BaGeSiSrZn₂ (space group P3m1) / PET-MAD-S 1.6 (machine-learned potential) / volume 25.5 Å³ per atom
GeKP (space group R3m) / PET-OMAD-S (machine-learned potential) / volume 24.7 Å³ per atom
Br₂PtS (space group P2₁/m), +2% biaxial strain in the (100) plane / DFT-LDA / volume 22.8 Å³ per atom
Al₂Mn₃Ti₆Tl (space group Cmmm) / PET-OMat-S (machine-learned potential) / volume 15.3 Å³ per atom
STeW (space group P3̄m1), +0.8% biaxial strain in the (0001) plane / r²SCAN+D3(BJ) / volume 21.8 Å³ per atom
GeMgS₂ (space group P6₃mc) / SCAN+rVV10 / volume 22.4 Å³ per atom
CdI2-type GeI₂ / DFT-LDA / volume 33.5 Å³ per atom [experiment: GeI2 (P-6m2): volume = 32.94 Å³/atom (diffraction)]
KRbSe₂Zn (space group Ima2) / DFT-LDA / volume 28.8 Å³ per atom
HP1-S₂Si / rVV10 / volume 23.1 Å³ per atom [experiment: S2Si (I-42d): volume = 21.34 Å³/atom (diffraction)]
Tl2PdCl3Br (space group Amm2), +0.8% uniaxial strain along [001] / MACE-MPA-0 (machine-learned potential) / volume 35.0 Å³ per atom
ORb₆Te₂ (space group Fm3̄m) / GGA-PBEsol / volume 36.5 Å³ per atom
HgMgS₂ (space group P4̄m2), -1% uniaxial strain along [100] / WC / volume 23.9 Å³ per atom
AsB₂Sb (space group R3m) / DFT-LDA / volume 15.4 Å³ per atom
BaO₄Sr₃ (space group Pm3̄m) / SevenNet-0 (machine-learned potential) / volume 18.9 Å³ per atom
AgTiZr (space group I4mm), +2% uniaxial strain along [100] / GGA-PBEsol / volume 18.7 Å³ per atom
Li₃PSe₃Te (space group Cm), +1.5% biaxial strain in the (100) plane / BLYP / volume 26.9 Å³ per atom